First-principles data

Crystal & Symmetry & System & Theory & Atomic volume [Å3/atom] & measured \\
\hline
In4Sn & C2/m & -0.75% biaxial strain in the (001) plane & PBEsol & 25 & - \\
tetragonal Pd2PtAu & P4/mmm, #123 & - & N12 & 15 & - \\
monoclinic Ga2Hf2O7 & C2/m, #12 & - & r2SCAN & 12 & - \\
orthorhombic Ga4PAs2Bi & Amm2, #38 & - & r2SCAN & 24 & - \\
rhombohedral Au4SiP & R-3m, #166 & - & optB88-vdW & 19 & - \\
Ba2HfSe4 & I4/mmm & +1% biaxial strain in the (001) plane & PET-OMAD-S+D3(BJ) (machine-learned potential) & 30 & - \\
Bi2OS2 & P4/nmm & - & rVV10 & 23 & - \\
orthorhombic Ca3In2Ga & Cmmm, #65 & - & HSE06 & 27 & - \\
tetragonal CuIn4AlSe8 & P-42m, #111 & - & r2SCAN+D3(BJ)-ATM & 27 & - \\
hexagonal LaInO3 (lanthanum indate) & P6_3/mmc, #194 & at 16 GPa & r2SCAN & 14 & LaInO3 (Pnma) at ambient pressure: volume 13.97 Å³/atom (295 K, diffraction) \\
trigonal HgSe (mercury selenide) & P3_221, #154 & ε_[1-100] = -2.25%, uniaxial & LDA & 24 & unstrained HgSe (F-43m): volume 28.07 Å³/atom (diffraction) \\
rhombohedral Ba2SnPbO6 & R3, #146 & - & r2SCAN & 17 & - \\